{"compound": "Ti2HfCN2", "space_group": "I4/mmm", "system": "(110) surface, 6.6 Å film", "method": "PBE", "mean NN distance [Å]": 2.102, "film thickness (nucleus to nucleus) [Å]": 4.625, "minimum distance between any two atoms [Å]": 2.008}
{"compound": "HfZrO4", "space_group": "I41/a", "system": "(110) surface, 7.1 Å film", "method": "WC", "electron affinity χ [eV]": 2.28}
{"compound": "GeSc₂S₄(100) surface", "space_group": "#119", "system": "7.8 Å thick film", "method": "HSE06", "calculated electronic band gap [eV]": 1.39}
{"compound": "In₃La₃TlGa₂", "space_group": "#143", "system": "Ge at the Ga position (next to 3 In and 6 La), 1 in every 6 substituted", "method": "PBE", "substitutional energy [eV]": -0.31}
{"compound": "Hg₂ZnS₃", "space_group": "#44", "method": "Stillinger-Weber (force field)", "elastic-constant Debye temperature TD [K]": 206.9}
{"compound": "face-centered cubic gold(110) surface", "system": "17.2 Å thick film", "method": "r2SCAN", "near-Fermi-level density of states (DOS, window half-width ≈ 0.2 eV) [states/eV per atom]": 0.283}
{"compound": "NaCrSSe(112̄0) surface", "space_group": "#160", "system": "5.5 Å thick film", "method": "LDA", "net magnetization [μB/atom]": 0.75}
{"compound": "ordered PtSi₀.₅Ge₀.₅(010) surface", "space_group": "#26", "system": "12.2 Å thick film", "method": "PET-OMat-S (machine-learned potential)", "surface energy [J m⁻²]": 1.48}
{"compound": "WSeTe", "space_group": "#164", "method": "LDA", "calculated electronic band gap [eV]": 0.57}
{"compound": "ordered W₀.₅Mo₀.₅Se₂", "space_group": "#187", "system": "Cl at the Se position (next to 3 Mo), -1.6% (0001) epitaxial strain, dopant fraction 1/16", "experimental value": "W0.5Mo0.5Se2 (monolayer, P63/mmc): optical gap = 1.65 eV (monolayer, 12 K, photoluminescence)", "method": "LDA", "calculated largest eigenvalue gap in the neighborhood of the Fermi level [eV]": 0.629, "calculated energy separation between the highest filled and lowest empty states [eV]": 0.000}
{"compound": "ordered Ta₀.₅Nb₀.₅SSe", "space_group": "#12", "system": "atomically thin sheet, number of layers: 1", "method": "PBE+D3(BJ)", "cleaving energy [J m⁻²]": 0.53}
{"compound": "Sc2GaAlO6", "space_group": "R3", "system": "neutral Sc vacancy (site 1 of 2), 40-atom cell", "method": "PBE", "total spin moment per cell [Bohr magnetons]": 3, "max. atomic spin moment ms [Bohr magnetons]": 0.422}
{"compound": "MoRe(101̄0) surface", "space_group": "#166", "system": "4.0 Å thick film", "method": "PBEsol", "near-Fermi-level density of states (DOS, window half-width ≈ 0.2 eV) [states/eV per atom]": 1.258}
{"compound": "zinc-blende gallium phosphide(110) surface", "system": "13.6 Å thick film", "experimental value": "surface energy = 1.9 J/m² (zinc-blende, (110) face)", "method": "r2SCAN", "surface energy [J m⁻²]": 0.92}
{"compound": "Na₃AgO", "space_group": "#166", "system": "Hg at the Ag position, 1 in every 7 substituted", "method": "PET-OMat-S+D3(BJ) (machine-learned potential)", "substitutional energy [eV]": -0.63}
{"compound": "ordered Ba₀.₅Sr₀.₅FCl", "space_group": "#74", "system": "I at the Cl position (9-fold site), 1 in every 8 substituted", "method": "LAK", "remark": "doubtful: it includes the strain energy of another functional's geometry", "substitutional energy [eV]": 1.87}
{"compound": "Lu₂IrAgBi₂", "space_group": "#160", "system": "neutral Lu-on-Ag antisite defect, periodic cell with 24 atoms", "method": "PBEsol", "avg. 1NN radial relaxation around the defect (+ outward, − inward) [Å]": 0.129, "largest displacement of a host atom [Å]": 0.314}
{"compound": "Sn2Si3Ge5", "space_group": "Imm2", "method": "GFN1-xTB (tight binding)", "GH [GPa]": 32.00, "E_VRH [GPa]": 83.49, "Poisson's ratio (Hill)": 0.304, "HV (empirical estimate) [GPa]": 4.832}
{"compound": "ordered Zr₀.₂₅Ti₀.₇₅Si₂", "space_group": "#21", "system": "neutral vacancy on the Si sublattice (site 1 of 3), periodic cell with 24 atoms", "method": "PBEsol", "near-Fermi-level density of states (DOS, window half-width ≈ 0.4 eV) [states/eV per atom]": 0.511}
{"compound": "Cd2HgTe3", "space_group": "I-4m2", "system": "(100) surface, 9.4 Å film", "method": "WC", "ionization energy [eV]": 5.20}
{"compound": "MgScAlO4", "space_group": "R3m", "method": "PBE", "E_f [eV atom⁻¹]": -3.08}
{"compound": "Al₄P₂S₃", "space_group": "#187", "method": "PBE", "E_f [eV atom⁻¹]": -0.48}
{"compound": "ordered Ba₀.₅Sr₀.₅HfO₃", "space_group": "#65", "method": "PBEsol", "unit cell dimension a [Å]": 8.209, "lattice parameter b [Å]": 8.248, "cell parameter along the c axis [Å]": 4.135}
{"compound": "Si₃Ge₂Sn(100) surface", "space_group": "#44", "system": "H-terminated 8.1 Å slab", "method": "PBEsol", "calculated direct band gap [eV]": 0.805}